Crystal & Space group & experiment & Functional & Remark & Result \\
\hline
K$_{2}$MnS$_{2}$ & Ibam & volume 27.06 Å³/atom (diffraction) & r2SCAN+rVV10 & - & mean atomic volume 26.1 Å^3/atom \\
S$_{2}$SeTb$_{2}$ & Pnma & - & an optimally tuned hybrid (PBE-based) & 4f levels left out & computed direct–fundamental bandgap difference (optimally tuned hybrid functional) 0.00 eV; short-range HFX fraction α$_{SR}$ (tuned) 32.2 %; spread of the Wannier function used for tuning 2.72 Å² \\